Computed values

Formula  Space group  System  Method  Remark  Result  experimental value
Hf2N2IBr  -  nanosheet, two monolayers stacked with a 180° twist, iodine above hafnium  HSE06@PBE  doubtful  ionization potential 5.83 eV  -
HfSeS  No. 164  superlattice, 4/4 stacking  PET-OMAD-S+D3(BJ) (machine-learned potential)  -  modulus of rigidity (Hill average) 33.39 GPa; Hill-averaged Young's modulus 80.53 GPa; second-order elastic constant C11 124.4 GPa; second-order elastic constant C12 22.49 GPa; second-order elastic constant C13 17.61 GPa; second-order elastic constant C33 65.98 GPa  -
cubic cesium lead chloride  -  -  PBEsol  -  V/N 35.4 Å^3/atom  volume 35.22 Å³/atom (diffraction)
NiPd  No. 187  superlattice, 3/3 stacking  PET-OMat-S (machine-learned potential)  -  ΔEf 0.09 eV/atom  -
NaLiZn3Te4  No. 216  superlattice, 2/2 stacking  PBE  -  hole conductivity effective mass (directional harmonic mean) 0.246 m_e  -
Fe2PtNi  No. 123  -  PET-OMat-S (machine-learned potential)  -  incompressibility 173 GPa  -
ZrMoN2  No. 187  -  r2SCAN  -  density of states within about 0.4 eV of the Fermi energy 0.395 states/eV per atom  -
Hf2SO  No. 187  -  r2SCAN  -  V/N 14.3 Å^3/atom  -
ZrWSSe3  No. 164  superlattice, 2/2 stacking  optB88-vdW  -  density of states within about 0.4 eV of the Fermi energy 0.233 states/eV per atom  -
copper(I) iodide  -  nanosheet  PBEsol+D3(BJ)+SOC  -  calculated band gap 1.75 eV  -
LiAu3  P63/mmc  -  PBEsol  -  density of states within about 0.4 eV of the Fermi energy 0.220 states/eV per atom  -
WGeSi  No. 107  -  SevenNet-l3i5 (machine-learned potential)  -  modulus of rigidity (Hill average) 94.17 GPa; Hill-averaged Young's modulus 246.6 GPa; second-order elastic constant C11 300.8 GPa; second-order elastic constant C12 235.0 GPa; second-order elastic constant C13 94.46 GPa; second-order elastic constant C33 494.8 GPa  -